Calculated properties

B1 Ru1 (I4₁md)
functional: optPBE-vdW
electronic density of states near the Fermi level (within about 0.2 eV): 0.654 states/eV per atom
Fermi-surface average of vF: 3.084 10⁵ m/s

Al5 Ni4 Rh1 (110) (P4/mmm), 8.2 Å thick film
functional: r²SCAN+rVV10
electronic density of states near the Fermi level (within about 0.2 eV): 0.512 states/eV per atom

HfZr2Co3 (P-3m1), (10-10) surface, 7.7 Å film
functional: r2SCAN meta-GGA
electronic density of states near the Fermi level (within about 0.2 eV): 0.600 states/eV per atom
spin polarisation near the Fermi level: 14.68 %
largest on-site spin moment: 1.463 μB

Au2 N1 Sr4 (I4/mmm)
functional: MS1
electronic density of states near the Fermi level (within about 0.2 eV): 0.473 states/eV per atom

Ag5 Al3 (112̄0) (R3m), 7.3 Å thick film
functional: DFT (PBEsol)
electronic density of states near the Fermi level (within about 0.2 eV): 0.306 states/eV per atom

Ag4 Au5 Zn1 (101) (P4/mmm), 11.4 Å thick film
functional: HSE06 hybrid DFT
remark: doubtful
electronic density of states near the Fermi level (within about 0.2 eV): 0.272 states/eV per atom

Co2 Si3 (0001) (P3̄m1), 9.3 Å thick film
functional: DFT (PBEsol)
remark: doubtful: a missing or small moment may come from starting with too little spin, or none
electronic density of states near the Fermi level (within about 0.2 eV): 0.687 states/eV per atom

Ca3 Mg4 (0001) (P6₃/m), 13.6 Å thick film
functional: HSE06 hybrid DFT
electronic density of states near the Fermi level (within about 0.2 eV): 0.658 states/eV per atom

Au5 Cu1 Sn4, (110)-oriented film, thickness ≈ 12 Å, Ag substituted for the outermost Sn
functional: DFT (PBEsol)
electronic density of states near the Fermi level (within about 0.2 eV): 0.407 states/eV per atom

Se10 Ta4 W1 (Cm), two-dimensional structure, N = 2 layers
functional: DFT-LDA
electronic density of states near the Fermi level (within about 0.2 eV): 0.504 states/eV per atom

Dy1 Rh2 Si2 (I4/mmm)
functional: HSE06 hybrid DFT
electronic density of states near the Fermi level (within about 0.2 eV): 0.294 states/eV per atom
spin polarisation near the Fermi level: 1.43 %
largest on-site spin moment: 5.067 μB
experiment: ordered moment 9.9 μB (for Dy, neutron powder diffraction)

Bi1 Mg2 Pd1 (110) (P4/mmm), 4.6 Å thick film
functional: DFT (PBEsol)
electronic density of states near the Fermi level (within about 0.2 eV): 0.312 states/eV per atom

Co2 Ni1 Te6 (P3̄1m), two-dimensional structure, N = 2 layers
functional: rVV10
electronic density of states near the Fermi level (within about 0.2 eV): 0.509 states/eV per atom

VB (Pnma), (001) surface, 6.4 Å film
functional: r²SCAN-L
electronic density of states near the Fermi level (within about 0.2 eV): 0.709 states/eV per atom

Au1 Ir2 Zn3 (110) (P4/mmm), 4.4 Å thick film
functional: WC
electronic density of states near the Fermi level (within about 0.2 eV): 1.111 states/eV per atom

In4 La1 Ru1, (001)-oriented film, around 15 Å in thickness, indices relative to the ordered structure's axes, outermost In exchanged for Al
functional: HSE06 hybrid DFT
remark: doubtful: the average over energy may be far from the value at the Fermi level itself, and can even change the other way
electronic density of states near the Fermi level (within about 0.2 eV): 0.366 states/eV per atom